DFT results

DFT-PBE predicts that Cd₃ZnBe₂SSe₅ in P3m1 has a ρ_calc of 4.945 g/cm^3, an average nearest-neighbour interatomic distance of 2.417 Å, a lattice parameter along the a axis of 4.016 Å, a unit-cell parameter c of 20.38 Å and a mean distance d_avg of the 4 nearest atoms from the Be site of 2.366 Å. PBE+D3 gives a 2D form of As₂Se₃ (+0.8% biaxial strain in its plane) an electron affinity (EA) of 3.77 eV. Experiment gives unstrained InGaO3 (β-Ga2O3 type, C2/m) a band gap of 3.3 eV (approximate). HSE06@PBE predicts that InGaO3 in R3c (+0.8% biaxial strain in the (11-20) plane) has a calculated E_g^dir of 3.263 eV. DFT-PBE gives CuPt-ordered GaAlAs2 in R3m (-1% biaxial strain in the (0001) plane) a strain energy of 2.369 meV atom⁻¹ and a mean in-plane stress σ_∥ (positive = tensile) of -1.553 GPa. DFT-PBEsol gives YScTa2O8 in P2 (-0.75% biaxial strain in the (010) plane) a cell volume per atom of 12.0 Å³ per atom. DFT-PBEsol gives ScAl3O6 in R-3 an E_form of -3.11 eV per atom. DFT (LDA) gives ZnGePAs in R3m a cell volume per atom of 20.7 Å³ per atom. DFT-PBEsol predicts that TiZrPbCaO₆ in Pmm2 has a lowest optical phonon frequency at Γ (imaginary shown as negative) of 42.53 cm⁻¹. PW91 predicts that ordered PbS₀.₅Se₀.₅ in C2/m (remark: doubtful) has a hole effective mass m_h* harmonically averaged over directions of 0.146 m₀. CHGNet 0.3.0 (machine-learned potential) gives Fe₃CrO₆ in R3 an elastic stiffness c44 of 56.96 GPa, a Poisson's ratio (Voigt–Reuss–Hill average) of 0.328, a polycrystalline longitudinal sound velocity of 6.505 km s⁻¹, a polycrystalline transverse sound velocity of 3.291 km s⁻¹ and a Debye characteristic temperature from elastic data of 501.0 K. Experimentally, unstrained TiBaO3 (P4mm) has a highest zone-centre phonon of 515 cm⁻¹ (single crystal, Raman). DFT-PBE predicts that TiBaO₃ in Pm3̄m (on the lattice of SrTiO3) (remark: without LO-TO splitting) has a highest phonon wavenumber at q = 0 (without LO–TO splitting) of 496 cm⁻¹. PBE+D3 predicts that In3GaSbAs3 in Pm (-2.25% biaxial strain in the (001) plane, other dimensions held) has a strain energy of 11.62 meV atom⁻¹ and a mean in-plane stress σ_∥ (positive = tensile) of -2.940 GPa. DFT-PBE gives Cd2SeSO8 in Pm a cell volume per atom of 13.8 Å³ per atom. DFT-r2SCAN predicts that SnMg₄SiO₈ in F4̄3m has a ρ_calc of 4.262 g/cm^3, an average nearest-neighbour interatomic distance of 1.868 Å, a lattice parameter along the a axis of 8.338 Å and a mean distance d_avg of the 6 nearest atoms from the Mg site of 2.081 Å. DFT-PBEsol predicts that Mo₂ZrHfN₄ in Pmm2 (Pmm2 order with 46% unlike pairs) has an average DOS within approximately ±0.4 eV of the Fermi level of 0.534 states/eV per atom. DFT-r2SCAN predicts that NiCuNaO₂ in Pnma has a magnetic moment per atom of 0.40 Bohr magnetons per atom. PW91 gives TiSi in Cmmm (+4.5% biaxial strain in the (001) plane, other dimensions held) an average DOS within approximately ±0.2 eV of the Fermi level of 0.662 states/eV per atom. DFT-r2SCAN gives Fe₃SeO₆ in R3 a cell volume per atom of 11.1 Å³ per atom. DFT-r2SCAN gives a sheet of Sn2S3Se (+1.5% uniaxial strain along a shortest lattice vector) a calculated electronic band gap of 1.36 eV. PBE+D3(BJ) gives Sn₂CdMgSe₄ in Cmmm an average DOS within approximately ±0.2 eV of the Fermi level of 0.145 states/eV per atom. DFT-PBEsol predicts that Au₂LiNaSe₂ in P4mm has a cell volume per atom of 19.7 Å³ per atom. SevenNet-l3i5 (machine-learned potential) gives WVO₅ in Pmn2₁ (remark: without LO-TO splitting) a highest phonon wavenumber at q = 0 (without LO–TO splitting) of 843 cm⁻¹. revPBE predicts that a sheet of HfSnSe4 has a workfunction of 5.61 eV. DFT-PBEsol gives Si₂CGe in R3m a cell volume per atom of 14.9 Å³ per atom. DFT-PBEsol gives PtVTi₂ in Fm3̄m an elastic stiffness c12 of 129.8 GPa, an elastic stiffness c44 of 64.05 GPa, a largest local spin magnetic moment μ_spin of 0.789 Bohr magnetons, a Poisson's ratio (Voigt–Reuss–Hill average) of 0.330, a polycrystalline longitudinal sound velocity of 5.351 km s⁻¹ and a polycrystalline transverse sound velocity of 2.694 km s⁻¹. LAK predicts that beta-P₄S₅ (+5.4% shear strain between [100] and [010]) has a hole effective mass m_h* harmonically averaged over directions of 1.492 m₀. Measurements on In2O (phase not stated) find a density of 6.99 g/cm³. DFT-PBE gives In₂O in Pn3̄m a ρ_calc of 5.999 g/cm^3, an average nearest-neighbour interatomic distance of 2.227 Å, a lattice parameter along the a axis of 5.142 Å and a mean distance d_avg of the 2 nearest atoms from the In site of 2.227 Å. DFT-PBEsol gives SiO₂ in Fd3̄m (remark: doubtful) a hole effective mass m_h* harmonically averaged over directions of 1.545 m₀. DFT-PBEsol gives Y₃LaN₄ in Cmmm (-2% biaxial strain in the (001) plane) a cell volume per atom of 14.8 Å³ per atom. MEAM (force field) gives Co₄Fe in I4/mmm (+1% uniaxial strain along [100]) a cell volume per atom of 11.3 Å³ per atom. revPBE+D3(BJ) predicts that LiGaSe2 in Ima2 has an electron band mass of 0.14 m₀. DFT-PBE gives In₃Au₂Pd in Cmmm (-2% biaxial strain in the (100) plane) a calculated electronic band gap of 0.00 eV.